First-principles data

## TiWSi4 (Amm2)
DFT (PBEsol) results
density of states within about 0.2 eV of the Fermi level: 0.541 states/eV per atom

## Pb5STe4 (I4/mmm)
GFN1-xTB (tight binding) results
volume: 28.8 Å³/atom

## Fe1 Rh1 (Pm3̄m), at the lattice parameters of CoFe
AM05 results
net magnetic moment: 1.75 μB/atom
experimental value: unstrained Fe1 Rh1 (CsCl-type, Pm-3m): saturation moment per atom = 1.85 μB (polycrystal, 52.0 at.% Rh; high-temperature ferromagnetic phase, extrapolated to 0 K, magnetization)

## Co1 Ga1 La2 O6 (R3̄)
PBE+U results
net magnetic moment: 0.00 μB/atom

## ordered W₀.₅Mo₀.₅Se₀.₇₅Te₁.₂₅ (P3m1), ε_[0001] = +1%, uniaxial
DFT-LDA results
hole mass (harmonic mean over directions): 0.735 m_e

## wurtzite Si₀.₅Ge₀.₅ (P6₃mc), biaxial ε_∥ = +2%, (0001) plane
Tersoff (force field) results
energy relative to the unstrained cell: 10.30 meV/atom
mean in-plane stress, positive in tension: 3.762 GPa

## Cu1 H3 K1 (I4/mcm), ε_[110] = -1.2%, uniaxial
HSE06 hybrid DFT results
remark: doubtful: the step to a band edge, which was taken from another method's bands, may not hold here
calculated band gap: 0.00 eV

## Cs1 F6 Ti1 Tl1 (P3m1), ε_[112̄0] = -3%, uniaxial
DFT (PBEsol) results
remark: doubtful
mean electron effective mass: 6.73 m_e

## ZnHg3Te4 (Cm)
MACE-MPA-0 (machine-learned potential) results
remark: without LO-TO splitting
highest zone-center phonon frequency: 142 cm-1

## Hf1 Si4 V3 (Pmm2), biaxial ε_∥ = +2%, (100) plane
WC results
density of states within about 0.2 eV of the Fermi level: 0.648 states/eV per atom

## Co8 Nb2 Ta1 Ti1 (P3m1)
SevenNet-0 (machine-learned potential) results
elastic constant C44: 34.27 GPa

## C1 Mo2 N4 Nb3 (Amm2)
SevenNet-0 (machine-learned potential) results
lowest optical phonon at the zone centre (negative if imaginary): 81.66 cm⁻¹

## selenium (Pbam)
PBE+D4 results
remark: doubtful
mean Fermi velocity: 11.16 10⁵ m/s

## ordered Hg₀.₅Mg₀.₅Se (P3m1), ordering with P3m1 symmetry, 38% of pairs unlike
DFT (PBEsol) results
formation energy: -0.70 eV/atom

## CaCu5-type LaCo5 (P6/mmm)
WC results
net magnetic moment: 1.14 μB/atom
experimental value: saturation moment per atom = 1.18 μB (CaCu5 type)

## ordered In₀.₇₅Al₀.₂₅P (R3m), biaxial ε_∥ = -1%, (0001) plane
DFT (PBEsol) results
energy relative to the unstrained cell: 2.300 meV/atom
mean in-plane stress, positive in tension: -1.518 GPa

## Ta3NbC4 (Pm-3m), +2.4% biaxial strain in the (001) plane
DFT (PBEsol) results
remark: doubtful: it includes the strain energy of another functional's geometry
energy relative to the unstrained cell: 43.87 meV/atom

## rock-salt ZrC (Fm-3m), at 15 GPa
DFT (PBE) results
remark: without LO-TO splitting
highest zone-center phonon frequency: 474 cm-1
experimental value: ZrC (Fm-3m) at ambient pressure: zone-centre TO phonon = 13 THz (zone-centre optical mode, TO and LO not distinguished)

## Sr3ZrTi2O9 (P4/mmm), +0.8% biaxial strain in the (001) plane
rigid-ion Morse (force field) results
volume: 13.1 Å³/atom

## ordered Mg₀.₇₅Zn₀.₂₅O (Pm3̄m), [001], [110] shear strain component = +0.75%
rigid-ion Morse (force field) results
energy relative to the unstrained cell: 0.181 meV/atom
shear stress: 0.821 GPa

## ordered Cd₀.₂₅Zn₀.₇₅S (P3m1), biaxial ε_∥ = -1%, (0001) plane
PW91 results
mean electron effective mass: 0.16 m_e

## MgZnO2 (P3m1), -1.5% biaxial strain in the (0001) plane
TPSS results
calculated band gap: 1.93 eV
experimental value: MgZnO2 (alloy, P63mc): band gap = 4.5 eV (film)

## Mn4PbO8 (C2/m)
PBE+U results
volume: 13.1 Å³/atom

## molybdenum diselenide, free-standing 2D crystal, -1% in-plane biaxial strain
Stillinger-Weber (force field) results
energy relative to the unstrained cell: 2.736 meV/atom
mean in-plane stress, positive in tension: -1.415 N/m

## RbNa5S6 (Amm2)
WC results
mean electron effective mass: 0.35 m_e

## ordered Ta₀.₂₅Nb₀.₇₅Co₃ (Pmm2), -3.6% [010] uniaxial strain, lateral dimensions fixed
DFT (PBEsol) results
density of states within about 0.4 eV of the Fermi level: 1.032 states/eV per atom
energy relative to the unstrained cell: 23.88 meV/atom
uniaxial stress, positive in tension: -19.02 GPa

## Bi1 In2 Lu1 O6 (P3̄m1)
MACE-MPA-0 (machine-learned potential) results
elastic constant C44: 62.02 GPa
Poisson's ratio (Hill average): 0.338
longitudinal speed of sound in a polycrystal: 5.141 km/s
transverse speed of sound in a polycrystal: 2.544 km/s
elastic Debye temperature: 346.5 K

## alpha-cristobalite SiO2 (P41212)
SevenNet-l3i5 (machine-learned potential) results
volume: 15.4 Å³/atom
experimental value: volume = 14.27 Å³/atom (296 K, diffraction)

## Al2 C1 N1 Ti4 (P3̄m1), P = 2.5 GPa
DFT (PBEsol) results
density of states at the Fermi level: 0.488 states/eV per atom

## H12CrN4Cl2I (C2/m)
LAK results
hole mass (harmonic mean over directions): 3.383 m_e
largest spin moment on one atom: 2.931 μB

## Br6 K2 Pb1 (P4/mnc)
HSE06@PBE results
calculated band gap: 1.53 eV

## alpha-titanium nitride bromide (Pmmn), biaxial ε_∥ = +0.75%, (001) plane
PBE+D3(BJ) results
longest distance from Ti to its first shell of neighbours: 2.013 Å
strain normal to the (001) plane: -0.588 %